With DFT-r2SCAN, we obtain for In2Ga2AlSb5 [R3m] a formation energy of -0.22 eV atom⁻¹.
Calculations on intermetallic Au7Pt [Fm-3m] with MS2 yield a density of states within about 0.2 eV of the Fermi energy of 0.321 states/eV per atom.
Calculations on Bi2O2S [P-3m1] with DFT-HSE06 yield a calculated minimum direct band gap of 2.864 eV.
Calculations on silver bismuth fluoride (AgBiF4) [P4/mmm] with DFT-HSE06 yield a calculated band gap Eg of 3.81 eV.
Calculations on ordered CdSe0.2Te0.8 [I-4] with r2SCAN+rVV10 yield a formation energy of -0.55 eV atom⁻¹.
Calculations on rock-salt MgSe (biaxially strained by -3% in the (001) plane) with WC yield a calculated minimum direct band gap of 2.668 eV. Measurements on unstrained MgSe (zinc blende, F-43m) find a band gap of 4.05 eV (300 K).
Calculations on SiS [Cmc21] with rev-vdW-DF2 yield a V/N of 22.2 Å³ per atom.
Calculations on La2Ge2S [R-3m] with PET-OMAD-S (machine-learned potential) yield a bulk elastic modulus of 74 GPa.
Calculations on barium osmium bismuth oxide (Ba2OsBiO6) [R-3] (+1.5% [1-100] uniaxial strain, lateral dimensions fixed) with DFT (LDA) (remark: not the ground state) yield a total magnetic moment per atom of 0.30 Bohr magnetons per atom.
Calculations on NaCl-type LaSe with PET-OMAD-S (machine-learned potential) yield a V/N of 27.3 Å³ per atom. In experiments on LaSe (Fm-3m), the volume is 27.82 Å³/atom (diffraction).
Calculations on Ba2RuN2 [I4/mmm] with r2SCANh yield a calculated minimum direct band gap of 0.485 eV.
With DFT-PBEsol, we obtain for BaGeF4 [P4/mmm] a calculated minimum direct band gap of 4.375 eV.